| compound | symmetry | experimental value | theory | remark | result |
|---|---|---|---|---|---|
| RbHgBeF6 | C2 | - | r²SCAN | - | formation energy -2.40 eV per atom |
| NaMgAlCl6 | P-31c | - | r²SCAN | - | calculated Eg^dir 5.92 eV |
| Ca3Pd7Ag2 | R-3m | - | r²SCAN | metallic, and in good metals electrons carry most of the heat | bulk/shear modulus ratio 2.79; vl 4.44 km s⁻¹; transverse speed of sound 2.19 km s⁻¹; mean sound velocity vm 2.46 km s⁻¹; TD 275 K; κ_min 0.69 W/(m·K) |
| Zr2IrPd | Amm2 | - | r²SCAN | - | Drude plasma frequency 3.96 eV; rms band velocity at the Fermi level 3.66 ×10⁵ m/s; ρλ 12.7 ×10⁻¹⁶ Ω m²; plasma frequency along the direction where it is lowest 3.31 eV; highest plasma frequency ωp in any direction 4.29 eV; ρλ product along the best axis 11.3 ×10⁻¹⁶ Ω m² |
| V3SIBr6 | Cm | - | HSE | - | calculated Eg^dir 2.11 eV; calculated SOC-corrected band gap 2.04 eV |
| Nb2RuAu | P4/mmm | - | r²SCAN | - | Nb 4d contribution to N(EF) in states per eV per Nb atom 0.84; Ru 4d contribution to N(EF) in states per eV per Ru atom 0.61; Au 5d contribution to N(EF) in states per eV per Au atom 0.10 |
| Nb2Co2Zn | P4/mbm | - | r²SCAN | - | CIE L* 80; color coordinate a* 0.00; b* value -1; chroma (C*ab) 1 |
| TiS | P63/mmc | - | r²SCAN | - | Fermi-level density of states 0.71 per eV per atom |
| CoTe2O5 | Pnma | - | r2SCAN+U | - | zz component of the Co electric-field-gradient tensor in its principal axis system 8.94 ×10²¹ V/m²; EFG asymmetry parameter η at the Co site 0.37; magnitude of the Co quadrupole coupling constant 90.8 MHz; maximum cobalt nuclear quadrupole resonance (NQR) frequency 19.2 MHz |
| ScZn12 | I4/mmm | volume 15.36 Å³/atom (diffraction) | r²SCAN | - | mean atomic volume 14.7 Å³/atom |
| ZrMn6Sn4Ge2 | P6/mmm | - | r²SCAN | - | modulus of the Mn atomic spin moment with SO coupling 3.30 μ_B |
| PdTcI6 | C2/m | - | r2SCAN+rVV10 shifted to the HSE06 gap | - | index of refraction at 589 nm almost perpendicular to the ab-plane 2.98; index of refraction along a at a wavelength of 589 nm 3.11; RI at 589 nm (vibration direction 8° from b) 3.45 |